Calculations on ordered KI0.5Br0.5 (P4/mmm) with RPBE yield a formation energy of -1.7 eV per atom.

Calculations on C14 YMg2 with r2SCAN meta-GGA yield a formation energy of -0.1 eV per atom. As measured, it has a formation enthalpy of -0.1244 eV/atom (calorimetry).

With MACE-MPA-0 (machine-learned potential), we obtain for YLuO3 (R3c) a formation energy of -3.8 eV per atom.

Calculations on RuCo (P3m1) with GGA-PBE (remark: doubtful: it includes the strain energy of another functional's geometry) yield a formation energy of 0.2 eV per atom.

With PET-OMAD-S (machine-learned potential), we obtain for Ga2Al3BAs6 (P3m1) a formation energy of -0.2 eV per atom.

With DFT-LDA, we obtain for Sc2AlN3 (P-3m1) a formation energy of -2.0 eV per atom.

With PW91, we obtain for lanthanum lutetium oxide (LaLuO3) (P3m1) (remark: doubtful: it includes the strain energy of another functional's geometry) a formation energy of -3.4 eV per atom.

Calculations on FePt2Pd (Pmmm) with GGA-PBE (remark: doubtful: it includes the strain energy of another functional's geometry) yield a formation energy of -0.2 eV per atom.